First-principles data

According to r2SCAN meta-GGA, CuAgF2 [No. 51] has an average volume per atom of 12.5 Å^3/atom. At the PET-OMAD-S (machine-learned potential) level, vacancy-ordered double perovskite Rb2TeBr6 [No. 225] shows an average volume per atom of 34.3 Å^3/atom. According to BEEF-vdW, Y2C electride [No. 166] has an average volume per atom of 22.9 Å^3/atom. When Y2C (R-3m) is measured, the volume is 22.71 Å³/atom (diffraction). According to DFT (PBEsol), Fe2Pd3Ni3 [No. 6] ((001)-plane biaxial strain: -1.5%) has an average volume per atom of 12.1 Å^3/atom. According to r2SCAN meta-GGA, Fe4Mn8In3Ga [No. 221] has an average volume per atom of 14.7 Å^3/atom. According to DFT (PBEsol), La2RhPt3Ge4 [No. 115] has an average volume per atom of 18.8 Å^3/atom. At the MACE-MPA-0 (machine-learned potential) level, Sn2CdS3 [No. 139] (I4/mmm atomic arrangement) shows an average volume per atom of 24.4 Å^3/atom. According to rMS-RPBEl, Al3B4P5As2 [No. 44] ((010)-plane biaxial strain: -0.75%) has an average volume per atom of 15.8 Å^3/atom. At the PET-OMAD-S (machine-learned potential) level, HfV2Ta6C6 [No. 71] shows an average volume per atom of 12.3 Å^3/atom. At the r2SCAN meta-GGA level, In4Ga2N3As3 [No. 156] ((0001)-plane biaxial strain: +1.5%) shows an average volume per atom of 20.3 Å^3/atom. At the r2SCAN meta-GGA level, Mn5Ni [No. 38] (+1% uniaxial strain parallel to [010]) shows an average volume per atom of 10.4 Å^3/atom. At the HSE06 hybrid DFT level, WSTe [F-43m] shows an average volume per atom of 22.3 Å^3/atom.